When BaSrZr2O6 in Amm2, #38 is calculated with HSE06@PBE, the calculated band gap is 5.1 eV. We ran revPBE+D3 on rutile GeO2 in P42/mnm (-1% biaxial strain in the (001) plane) and found that its volume is 10 Å³/atom. Measurements on unstrained GeO2 (P42/mnm) find a volume of 9.22 Å³/atom (diffraction). When BaFeSTe in Pmm2, #25 is calculated with GGA-PBEsol, the formation energy is -0.9 eV/atom. We ran rigid-ion Morse (force field) on GeSi2O6 in C222, #21 (-0.8% uniaxial strain along [100]) and found that its volume is 15 Å³/atom. When ordered AlSe0.875S0.125 in Cm, #8 is calculated with PBE+D3(BJ), the formation energy is -0.7 eV/atom. We ran GGA-PBE on α-boron in R-3m, #166 and found that its hole mass (harmonic mean over directions) is 0.282 m_e. As measured, B (β-rhombohedral, R-3m) has a hole mass of 1.8 m_e. We ran GGA-PBE on Ti2O3 in R-3m (at 3 GPa) and found that its lattice constant a is 6.270 Å, its lattice constant c is 8.843 Å, its density is 2.378 g/cm³, its mean distance to the nearest neighbour is 1.814 Å, its shortest distance from Ti to its first shell of neighbours is 1.814 Å and its longest distance from Ti to its first shell of neighbours is 1.814 Å. As measured, Ti2O3 (hexagonal, R-3c) at ambient pressure has a density of 4.6 g/cm³ (theoretical density). We ran TPSS on CsBaI3 in Pm-3m and found that its formation energy is -1.8 eV/atom. We ran PET-OMat-S (machine-learned potential) on Ag2NiGeO4 in Pmm2, #25 (remark: doubtful: it relaxed to a cell whose proportions differ from the given one's by over 8%) and found that its bulk modulus is 114 GPa. When cubic sodium bismuthide is calculated with PET-MAD-S 1.6 (machine-learned potential), the volume is 27 Å³/atom. When VCrO3 in R32, #155 is calculated with GGA-PBE (remark: not the ground state), the density is 5.046 g/cm³, the mean distance to the nearest neighbour is 1.988 Å, the lattice constant a is 5.039 Å, the lattice constant c is 13.56 Å and the mean distance from the V site to its 6 nearest neighbours is 2.021 Å. We ran WC on Ni3Cu3Sn2 in Pm, #6 and found that its density of states within about 0.2 eV of the Fermi level is 0.498 states/eV per atom. When ilmenite-type lithium metaarsenate (+0.8% biaxial strain in the (0001) plane) is calculated with HSE06@PBE, the calculated smallest direct gap is 5.444 eV. When BaSrTiSnO6 in Pmmm, #47 (+1.2% biaxial strain in the (100) plane) is calculated with PET-MAD-S 1.6 (machine-learned potential), the energy relative to the unstrained cell is 3.999 meV/atom and the mean in-plane stress, positive in tension is 3.990 GPa. When ordered W0.5Mo0.5Se2 in P-6m2, #187 (+2% biaxial strain in the (0001) plane, other dimensions held) is calculated with HSE06@PBE, the calculated smallest direct gap is 1.559 eV. In experiments on unstrained W0.5Mo0.5Se2 (alloy, P63/mmc), the smallest direct gap is 1.56 eV (optical absorption at room temperature). We ran PET-OMAD-S (machine-learned potential) on InAl2P3 in P3m1 (-1.2% biaxial strain in the (0001) plane) and found that its energy relative to the unstrained cell is 3.186 meV/atom and its mean in-plane stress, positive in tension is -1.951 GPa. When InGa7Se4S4 in Cm is calculated with PBE+D3, the formation energy is -0.7 eV/atom. When Ga2AlSb3 in I-4m2, #119 (-3% biaxial strain in the (001) plane, other dimensions held) is calculated with HSE06@PBE, the calculated band gap is 1.3 eV. We ran GGA-PBE on InP (indium phosphide) and found that its density is 4.576 g/cm³, its mean distance to the nearest neighbour is 2.580 Å, its lattice constant a is 5.959 Å and its shortest distance from In to another atom is 2.580 Å. As measured, it has a density of 4787 kg/m³ (cubic -43m) and a = 5.87 Å (300 K). We ran GGA-PBE on BaSrMn2O6 in Fm-3m, #225 (remark: not the ground state) and found that its density is 6.033 g/cm³, its mean distance to the nearest neighbour is 2.111 Å, its lattice constant a is 7.799 Å and its mean distance from the Mn site to its 6 nearest neighbours is 1.950 Å. We ran HSE06@PBE on a two-dimensional (2D) nanosheet of As2Se3 (arsenic triselenide) (+0.8% biaxial strain in its plane) and found that its calculated band gap is 2.2 eV. When TiSi (titanium monosilicide) in Cmmm, #65 (-1.6% biaxial strain in the (010) plane) is calculated with AM05, the density of states within about 0.2 eV of the Fermi level is 0.563 states/eV per atom, the energy relative to the unstrained cell is 6.416 meV/atom and the mean in-plane stress, positive in tension is -4.124 GPa. When ordered Hf0.4Ti0.6N in R-3m, #166 (+1% uniaxial strain along [11-20]) is calculated with GGA-PBE, the lattice constant c is 37.48 Å, the density is 8.987 g/cm³, the mean distance to the nearest neighbour is 2.173 Å, the shortest distance from Hf to its first shell of neighbours is 2.213 Å, the longest distance from Hf to its first shell of neighbours is 2.228 Å and the mean transverse strain is -0.236 %. When HfSn3S7Se in P3m1, #156 (at 4.5 GPa) is calculated with r2SCAN+rVV10, the calculated smallest direct gap is 1.346 eV.